{"compound": "Co1 Fe5 Ni4", "space_group": "P4/mmm", "system": "(110) face, t_film = 5.2 Å", "method": "PBEsol", "density of states N(E) averaged over approximately E_F ± 0.2 eV [states/eV per atom]": 0.986, "maximum atom-resolved spin moment [μ_B]": 2.949}
{"compound": "potassium tantalate (KTaO3)", "space_group": "R-3", "method": "HISS", "calculated lowest direct bandgap [eV]": 7.186, "measured": "KTaO3 (Pm-3m): smallest direct gap 4.15 eV (295 K, spectroscopic ellipsometry)"}
{"compound": "MoAl2", "space_group": "Cmcm", "system": "neutral Al-on-Mo antisite, 36-atom cell, Al-rich", "method": "HSE06", "remark": "doubtful: it includes the strain energy of another functional's geometry", "formation energy [eV]": 0.42}
{"compound": "Co1 Pt5", "space_group": "Cmmm", "method": "PBEsol+DMFT", "calculated energy gap [eV]": 0.00}
{"compound": "C1 In2 Ni6", "space_group": "P4/mmm", "system": "neutral N_i defect, supercell of 36 atoms", "method": "MS1", "remark": "doubtful: the cell's symmetry or starting geometry may have kept it from a lower structure", "density of states N(E) averaged over approximately E_F ± 0.4 eV [states/eV per atom]": 0.608}
{"compound": "MgCd4O5", "space_group": "I-4", "system": "N substituting for O (next to 4 Cd), 1 in 20", "method": "mBJ", "net μ_spin per cell [μ_B]": 1, "maximum atom-resolved spin moment [μ_B]": 0.642}
{"compound": "MnHfF6", "space_group": "Fm-3m", "system": "Y substituting for Hf, 1 in 4", "method": "HSE06", "net μ_spin per cell [μ_B]": 19, "maximum atom-resolved spin moment [μ_B]": 4.665}
{"compound": "BaAuSn", "system": "(11-20) film, about 12 Å thick", "method": "r²SCAN", "work function φ [eV]": 3.52}
{"compound": "Ag2 Fe1 La5", "system": "film with its surfaces parallel to the (010) planes, roughly 12 angstroms thick, using the ordered phase's crystallographic axes, outermost lanthanum atoms replaced by yttrium", "method": "HSE12s", "density of states N(E) averaged over approximately E_F ± 0.2 eV [states/eV per atom]": 0.828}
{"compound": "C1 Hf2 N4", "space_group": "P-3m1", "system": "(11-20) face, t_film = 5.3 Å", "method": "optB88-vdW", "ionisation energy [eV]": 5.12}
{"compound": "Au2 Mg1 Sc3", "space_group": "P4/mmm", "system": "neutral V_Sc defect (13-fold site), supercell of 54 atoms", "method": "PBEsol", "density of states N(E) averaged over approximately E_F ± 0.4 eV [states/eV per atom]": 0.910}
{"compound": "In4GaTe4Se", "space_group": "Imm2", "system": "neutral In-on-Te antisite (site 2 of 4), 30-atom cell", "method": "r²SCAN", "average displacement of first-nearest-neighbor atoms away from the defect site [Å]": -0.087, "maximum host-atom displacement [Å]": 0.126}
{"compound": "Fr5Br2I3", "space_group": "C2/m", "method": "HSE06", "cell volume per atom [Å³ per atom]": 58.6}
{"compound": "YNi2GeP", "space_group": "I4mm", "system": "neutral Y-on-Ni antisite, 25-atom cell", "method": "HSE06", "density of states N(E) averaged over approximately E_F ± 0.4 eV [states/eV per atom]": 0.271}
{"compound": "Al8 Cr1", "space_group": "I4/mmm", "system": "(001) face, t_film = 5.9 Å", "method": "PBEsol", "magnetic moment [μ_B/atom]": 0.36}
{"compound": "In4 Pd1 Pt2", "system": "film with its surfaces parallel to the (10-11) planes, roughly 7 angstroms thick, using the ordered phase's crystallographic axes, outermost indium atoms replaced by magnesium", "method": "TM", "work function φ [eV]": 3.73}
{"compound": "Cd2 F5 K1", "space_group": "Immm", "system": "(100) face, t_film = 8.7 Å", "method": "HISS", "calculated energy gap [eV]": 6.19}
{"compound": "Al1 As1 Ga4 Sb4", "space_group": "Imm2", "system": "neutral As_Ga defect (site 3 of 4), supercell of 50 atoms", "method": "HSE06", "average displacement of first-nearest-neighbor atoms away from the defect site [Å]": 0.114, "maximum host-atom displacement [Å]": 0.115}
{"compound": "O2I", "space_group": "P21/c", "system": "neutral O vacancy (site 1 of 4), 24-atom cell", "method": "r2SCAN+D3(BJ)", "calculated widest gap in the density of states around E_F [eV]": 1.732, "calculated E_gap (HOMO-LUMO) [eV]": 1.732}
{"compound": "In4 Pd2 Rh1", "space_group": "I4/mmm", "method": "PBEsol", "density of states N(E) averaged over approximately E_F ± 0.4 eV [states/eV per atom]": 0.480}
{"compound": "Mg1 Ta1 Ti1", "space_group": "P4/nmm", "system": "(110) face, t_film = 6.9 Å", "method": "HSEsol", "remark": "doubtful: it includes the strain energy of another functional's geometry", "surface energy per unit area [J/m2]": 1.90}
{"compound": "La2 Pd1 Pt1", "space_group": "R-3m", "system": "(11-20) face, t_film = 8.4 Å", "method": "r2SCAN+SOC", "remark": "doubtful: it includes the strain energy of another functional's geometry", "surface energy per unit area [J/m2]": 1.03}
{"compound": "Li2MgZrSe4", "space_group": "P2/m", "system": "neutral Zr-on-Mg antisite, 32-atom cell, from the pure elements", "method": "PBEsol", "formation energy [eV]": -0.59}
{"compound": "Cu2 Pd3 V1", "system": "film with its surfaces parallel to the (101) planes, ~13 Å slab cut parallel to {301} of the tetragonal parent structure, with Ag occupying the outermost Cu sites", "method": "HSE06", "density of states N(E) averaged over approximately E_F ± 0.2 eV [states/eV per atom]": 0.461}